With DFT-PBEsol, we obtain for wurtzite magnesium telluride a volume of 33 Å³ per atom. When MgTe (P63mc) is measured, the volume is 32.42 Å³/atom (diffraction).